Simulation summary

We ran SCAN on As2CaNi2 in I4/mmm, #139 and found that its cell volume per atom is 16.1 Å³/atom.
When BiGeSbTe4 in R-3m, #166 is calculated with rVV10, the cell volume per atom is 33.2 Å³/atom.
We ran PBEsol on Pb3Se4Sn in P4/mmm, #123 and found that its cell volume per atom is 28.5 Å³/atom.
When Ag3Ga2Li3 in P-6m2, #187 is calculated with PBEsol, the cell volume per atom is 15.6 Å³/atom.
In experiments on unstrained TiSi2 (Fddd), the volume is 14.14 Å³/atom (diffraction). When C49 TiSi2 in Cmcm (-2% uniaxial strain along [010]) is calculated with MACE-MPA-0 (machine-learned potential), the cell volume per atom is 14.1 Å³/atom.
We ran r2SCAN on C4HfNb2Ti in C2/m, #12 (-1.5% biaxial strain in the (100) plane) and found that its cell volume per atom is 11.0 Å³/atom.
We ran MACE-MPA-0 (machine-learned potential) on GeO3Zn2 in P3m1, #156 and found that its cell volume per atom is 14.0 Å³/atom.
We ran PBEsol on NiRu5Ti4 in P4/mmm, #123 and found that its cell volume per atom is 13.7 Å³/atom.
In experiments on CuTh2 (I4/mcm), the volume is 26.00 Å³/atom (diffraction). When CuTh2 in I4/mcm, #140 is calculated with PBEsol, the cell volume per atom is 24.4 Å³/atom.
When Fe3CoB4 in Pm is calculated with PET-OMat-S (machine-learned potential), the cell volume per atom is 7.9 Å³/atom.
When CdZnSe2 in P3m1 is calculated with r2SCAN, the cell volume per atom is 25.7 Å³/atom.
When C5WZr4 in R-3m, #166 (+2% biaxial strain in the (0001) plane) is calculated with vdW-DF-C09, the cell volume per atom is 12.6 Å³/atom.
When Hf2Ti2C3N in R-3m is calculated with r2SCAN, the cell volume per atom is 11.1 Å³/atom.
When AsO6PbSb in P312, #149 (-1% biaxial strain in the (0001) plane) is calculated with WC, the cell volume per atom is 13.9 Å³/atom.
Experimentally, GaN (P63mc) has a volume of 11.52 Å³/atom (diffraction). We ran PBEsol on wurtzite GaN in P63mc and found that its cell volume per atom is 11.4 Å³/atom.
When CoW7 in Cmmm, #65 is calculated with EAM (force field), the cell volume per atom is 15.6 Å³/atom.
We ran LDA on Al4Ir2MoRu2 in P3m1, #156 (+3% uniaxial strain along [0001]) and found that its cell volume per atom is 16.5 Å³/atom.
We ran PET-OMat-S (machine-learned potential) on AlGaP2 in R3m, #160 (at 6 GPa) and found that its cell volume per atom is 19.5 Å³/atom.
We ran PBEsol on BaO6SrTi2 in Pmm2, #25 (-0.5% biaxial strain in the (100) plane) (remark: doubtful: the cells may differ in a second way, such as a distortion that only some of them made, so their differences needn't come from the stated change) and found that its cell volume per atom is 12.3 Å³/atom.
Measurements on AlNi (Pm-3m) at ambient pressure find a volume of 11.96 Å³/atom (diffraction). We ran EAM (force field) on B2 AlNi (at 8 GPa) and found that its cell volume per atom is 10.9 Å³/atom.
We ran GFN1-xTB (tight binding) on GeSi7 in Pm (-2.4% uniaxial strain along [001]) and found that its cell volume per atom is 22.0 Å³/atom.
When SnGeSe4 in P-3m1 is calculated with r2SCAN+D3(BJ), the cell volume per atom is 24.6 Å³/atom.
When Hf2N4NbV in C2/m, #12 (+0.8% uniaxial strain along [010]) is calculated with PBEsol, the cell volume per atom is 10.5 Å³/atom.
When Mn2OS in R-3m, #166 is calculated with PBE, the cell volume per atom is 13.5 Å³/atom.